Compound; Symmetry; measured; Theory; Result
LiNbF6; R-3; -; r2SCAN+rVV10; calculated minimum direct band gap 6.18 eV
Br2 Ni5 O12 Te4; C2/c; -; r2SCAN+U+rVV10; calculated minimum direct band gap 3.06 eV
roquesite (CuInS2); -; band gap = 1.5 eV (optical absorption and thermoreflectance), band gap = 1.5 eV (tetragonal, direct), density = 4.75 g/cm³ (chalcopyrite); HSE06+D3; "calculated minimum direct band gap 1.39 eV; calculated band gap including spin-orbit coupling 1.38 eV; theoretical density 4.88 g cm⁻³; signed distance to the hull of all other phases (positive above) -48 meV/atom"
Ga5 In3 O12; Cm; -; HSE06; "calculated minimum direct band gap 3.58 eV; calculated band gap including spin-orbit coupling 3.55 eV"
NaLiTe; P4/nmm; -; HSE06; calculated minimum direct band gap 3.19 eV
As4 Cd1 Ge2 Zn1; I-4; -; HSE06; "calculated minimum direct band gap 0.71 eV; calculated band gap including spin-orbit coupling 0.61 eV"
O3 S1 Zn4; I-42m; -; HSE06; calculated minimum direct band gap 2.35 eV
MgZr2O5; Cmcm; -; HSE06; "calculated minimum direct band gap 6.23 eV; calculated band gap including spin-orbit coupling 6.10 eV; theoretical density 4.44 g cm⁻³; signed distance to the hull of all other phases (positive above) 32 meV/atom"
hexagonal WSi2; P6222; -; HSE06; calculated minimum direct band gap 1.14 eV
Ruddlesden-Popper Sr3Fe2O6; I4/mmm; -; HSE06; "calculated minimum direct band gap 3.56 eV; calculated band gap including spin-orbit coupling 3.25 eV"
MgTe; F-43m; band gap = 3.5 eV (quoted in the Experimental column of Table 1), band gap = 3.6 eV; HSE06; "calculated minimum direct band gap 3.33 eV; calculated band gap including spin-orbit coupling 3.04 eV"
Ge1 In4 Sb2 Te1; I-42m; -; HSE06; "calculated minimum direct band gap 0.38 eV; calculated band gap including spin-orbit coupling 0.15 eV"
Ag1 Ga1 Mg1 Te3; Cm; -; HSE06; "calculated minimum direct band gap 1.05 eV; calculated band gap including spin-orbit coupling 0.93 eV"
Ca1 Cd1 O8 W2; I-4; -; HSE06; calculated minimum direct band gap 4.78 eV
Al1 F1 O4 Sr3; I4/mcm; -; HSE06; "calculated minimum direct band gap 6.30 eV; calculated band gap including spin-orbit coupling 5.92 eV"
Rb2SiAs2; Ibam; -; HSE06; "calculated minimum direct band gap 2.06 eV; calculated band gap including spin-orbit coupling 1.70 eV"
Ge1 Mg4 Si1; R-3m; -; HSE06; calculated minimum direct band gap 1.32 eV
Ag2 Cd1 S3 Si1 Te1; Cm; -; HSE06; calculated minimum direct band gap 1.71 eV
As2 O8 Sr3; R-3m; -; HSE06; "calculated minimum direct band gap 6.27 eV; calculated band gap including spin-orbit coupling 6.22 eV"
Ag1 O4 P1 Zn1; P21/c; -; HSE06; calculated minimum direct band gap 3.67 eV
K3Ag3As2; R-3m; -; HSE06; "calculated minimum direct band gap 1.82 eV; calculated band gap including spin-orbit coupling 1.76 eV; theoretical density 4.30 g cm⁻³; signed distance to the hull of all other phases (positive above) -62 meV/atom"
Ba7Sr8TaO4(O2)14; P1; -; HSE06; calculated minimum direct band gap 1.46 eV
Ag1 Ga1 Se3 Zn1; I-42d; -; HSE06; "calculated minimum direct band gap 1.50 eV; calculated band gap including spin-orbit coupling 1.42 eV; theoretical density 5.44 g cm⁻³; signed distance to the hull of all other phases (positive above) 15 meV/atom"
Hg1 O6 Sb2; P-31m; -; HSE06; calculated minimum direct band gap 2.91 eV
Cs2 P2 Si1; Ibam; -; HSE06; "calculated minimum direct band gap 2.46 eV; calculated band gap including spin-orbit coupling 2.03 eV; theoretical density 3.52 g cm⁻³; signed distance to the hull of all other phases (positive above) -135 meV/atom"
Fe1 Nb1 O4; C2/m; Fe1 Nb1 O4 (alloy, Pbcn): band gap = 2.08 eV (photoelectrochemical spectral response); HSE06; "calculated minimum direct band gap 3.84 eV; theoretical density 4.65 g cm⁻³; signed distance to the hull of all other phases (positive above) -26 meV/atom"
Ga1 In3 P4; P-43m; In0.75Ga0.25P (P63mc): band gap = 1.6 eV (nanostructure, 10 K, photoluminescence assigned to band-to-band emission); HSE06; "calculated minimum direct band gap 1.58 eV; calculated band gap including spin-orbit coupling 1.54 eV"
Cl4 Cs2 Mg1; I4/mmm; -; PBE0; "calculated minimum direct band gap 7.10 eV; theoretical density 3.23 g cm⁻³; signed distance to the hull of all other phases (positive above) 4 meV/atom"
Ag2 S1 Te3; Cc; -; HSE06; "calculated minimum direct band gap 1.73 eV; calculated band gap including spin-orbit coupling 1.45 eV; theoretical density 5.77 g cm⁻³; signed distance to the hull of all other phases (positive above) 28 meV/atom"
Ca2FeIrO6 double perovskite; -; -; HSE06; calculated minimum direct band gap 1.43 eV
F5 P1; P63/mmc; -; HSE06; calculated minimum direct band gap 10.11 eV
tetragonal AgInS2; -; band gap = 1.9 eV (chalcopyrite), density = 5 g/cm³ (chalcopyrite, X-ray); HSE06; "calculated minimum direct band gap 1.52 eV; theoretical density 4.80 g cm⁻³; signed distance to the hull of all other phases (positive above) -63 meV/atom"